First-principles data

Co2MnTa (P3m1) | DFT-r2SCAN (remark: the magnetic order is undecided) | total magnetic moment per atom 1.2 Bohr magnetons per atom
ThPrAsSe (R3m) | r²SCAN+rVV10 (remark: 4f moments left out) | total magnetic moment per atom 0.0 Bohr magnetons per atom
TlNaF4 (I41/amd) | optB86b-vdW | total magnetic moment per atom 0.0 Bohr magnetons per atom
Hf4N5I (P-3m1) | DFT-PBE | total magnetic moment per atom 0.0 Bohr magnetons per atom
HgLi2Cl4 (I-4) | r²SCAN+rVV10 | total magnetic moment per atom 0.0 Bohr magnetons per atom
Ir7CoRe2 (P4/nmm) | DFT-r2SCAN | total magnetic moment per atom 0.0 Bohr magnetons per atom
ScMgTlF6 (F-43m) | r²SCAN0 | total magnetic moment per atom 0.0 Bohr magnetons per atom
FeSrO3 (R3m) | DFT-r2SCAN | total magnetic moment per atom 0.0 Bohr magnetons per atom [experimental value: FeSrO3 (Pm-3m): saturation moment per atom 0.7 μB (in a saturating field, 4 K, pulsed-field magnetization along [111])]
WYO4Cl (C2/m) | DFT-r2SCAN | total magnetic moment per atom 0.0 Bohr magnetons per atom
In2Ni3 (Pmma) | DFT-r2SCAN | total magnetic moment per atom 0.0 Bohr magnetons per atom
Ti5CuSn3 (P63/mcm) | DFT-PBE | total magnetic moment per atom 0.0 Bohr magnetons per atom
Ag2Sr4C6Se5 (P-1) | r²SCAN+rVV10 | total magnetic moment per atom 0.0 Bohr magnetons per atom